{"compound": "Mo4SSe4Te3", "space_group": "Cm", "method": "evGW0@r2SCAN", "theoretical widest band gap in the vicinity of the Fermi level [eV]": 0.954, "theoretical gap between the highest occupied and lowest unoccupied levels [eV]": 0.954}
{"compound": "AgH4WNS4", "space_group": "I-4", "system": "Ge-on-N substitution, 1 out of 4", "method": "rev-vdW-DF2", "theoretical widest band gap in the vicinity of the Fermi level [eV]": 1.744, "theoretical gap between the highest occupied and lowest unoccupied levels [eV]": 0.000}
{"compound": "magnesium lead tin telluride MgPb3Sn2Te6", "space_group": "P-1", "system": "S-on-Te substitution (next to 3 Pb and 3 Sn), 1 out of 18", "method": "r²SCAN", "theoretical widest band gap in the vicinity of the Fermi level [eV]": 0.917, "theoretical gap between the highest occupied and lowest unoccupied levels [eV]": 0.917}
{"compound": "MoO3-II", "method": "r2SCAN+rVV10", "theoretical widest band gap in the vicinity of the Fermi level [eV]": 2.326, "theoretical gap between the highest occupied and lowest unoccupied levels [eV]": 2.326, "experiment": "MoO3 (orthorhombic layered, Pnma): band gap = 3.0 eV"}
{"compound": "Cs2NaBiCl6", "space_group": "Fm-3m", "system": "neutral Bi interstitial, 30-atom cell", "method": "r2SCAN+D4", "theoretical widest band gap in the vicinity of the Fermi level [eV]": 2.400, "theoretical gap between the highest occupied and lowest unoccupied levels [eV]": 0.000, "experiment": "undoped Cs2NaBiCl6 (Fm-3m): optical gap = 3.42 eV (UV-vis absorption)"}
{"compound": "Hf2Pt2S3Se5", "system": "neutral Se vacancy (site 2 of 3) in a sheet, 36-atom cell", "method": "r²SCAN", "theoretical widest band gap in the vicinity of the Fermi level [eV]": 0.803, "theoretical gap between the highest occupied and lowest unoccupied levels [eV]": 0.803}
{"compound": "HgZn5S3Se3", "space_group": "Pm", "method": "r²SCAN", "theoretical widest band gap in the vicinity of the Fermi level [eV]": 1.475, "theoretical gap between the highest occupied and lowest unoccupied levels [eV]": 1.475}
{"compound": "strontium palladium fluoride SrPdF6", "space_group": "R-3m", "system": "Cl-on-F substitution, 1 out of 24", "method": "HSE", "theoretical widest band gap in the vicinity of the Fermi level [eV]": 3.002, "theoretical gap between the highest occupied and lowest unoccupied levels [eV]": 3.002}
{"compound": "3R-CuAlO2", "system": "Re-on-Cu substitution, 1 out of 16", "method": "DD-RSH-CAM", "remark": "doubtful", "theoretical widest band gap in the vicinity of the Fermi level [eV]": 1.399, "theoretical gap between the highest occupied and lowest unoccupied levels [eV]": 1.399}
{"compound": "intermetallic TiRuAl2", "space_group": "F-43m", "system": "Sc-on-Ti substitution, 1 out of 16", "method": "r²SCAN", "theoretical widest band gap in the vicinity of the Fermi level [eV]": 0.584, "theoretical gap between the highest occupied and lowest unoccupied levels [eV]": 0.000}
{"compound": "magnesium mercury zinc telluride Mg3HgZn4Te8", "space_group": "P3m1", "method": "AM05", "theoretical widest band gap in the vicinity of the Fermi level [eV]": 0.886, "theoretical gap between the highest occupied and lowest unoccupied levels [eV]": 0.886}
{"compound": "Sb4SeTe5", "space_group": "Cm", "method": "HSE06+D3(BJ)", "theoretical widest band gap in the vicinity of the Fermi level [eV]": 0.316, "theoretical gap between the highest occupied and lowest unoccupied levels [eV]": 0.316}